{"formula": "tetragonal HgGa2Se4 (mercury selenogallate)", "sg": "I-42m", "xc": "hybrid DFT (HSE06)", "calculated smallest direct gap [eV]": 1.65, "experimental value": "HgGa2Se4 (thiogallate, I-4): smallest direct gap 1.95 eV (300 K, optical)"}
{"formula": "PbI4", "sg": "I-42m", "xc": "hybrid DFT (HSE06)", "calculated smallest direct gap [eV]": 0.98}
{"formula": "tetragonal BaMg2Tl2", "sg": "I4/mmm", "xc": "DFT (r2SCAN)", "ΔE_f [eV/atom]": -0.35}
{"formula": "monoclinic Hg3GeF6", "sg": "C2/m", "xc": "hybrid DFT (HSE06)", "calculated E_g [eV]": 2.65}
{"formula": "hexagonal Na4ZnPBr3", "sg": "P6_3/mmc", "xc": "DFT (r2SCAN)", "ΔE_f [eV/atom]": -1.38}
{"formula": "rhombohedral RbTlO2", "sg": "R-3m", "case": "carriers: electrons", "xc": "full matrix elements in PBEsol, on HSE06's bands", "electron mobility calculated with full electron–phonon matrix elements [cm2/V·s]": 180}
{"formula": "tetragonal TiNb2Au2", "sg": "I4mm", "xc": "phonons alone in PBEsol, at 300 K", "electron mean free path at room temperature [nm]": 5.4}
{"formula": "tetragonal Mn2ZnAs2", "sg": "P-4m2", "xc": "hybrid DFT (HSE06)", "calculated smallest direct gap [eV]": 1.22}
{"formula": "CrB-type NbB", "sg": "Cmcm", "xc": "anisotropic Eliashberg theory in PBEsol", "superconducting transition temperature from anisotropic Eliashberg theory [K]": 0.0, "experimental value": "superconducting temperature 8.3 K"}
{"formula": "HgIBr", "sg": "Pmmn", "xc": "hybrid DFT (HSE06)", "calculated E_g [eV]": 1.95, "experimental value": "HgIBr (alloy, Cmc21): band gap 2.7 eV (approximate absorption edge from UV-vis diffuse reflectance)"}
{"formula": "cubic Cs2RbTlF6", "sg": "Fm-3m", "xc": "DFT (r2SCAN)", "calculated E_g [eV]": 4.51}
{"formula": "LuHg8Ga", "sg": "R-3m", "xc": "DFT (r2SCAN)", "density [g/cc]": 13.05, "energy relative to the most stable decomposition products [meV/atom]": 115, "E_coh [eV/atom]": 1.13, "DOS at E_F [per eV per atom]": 0.33}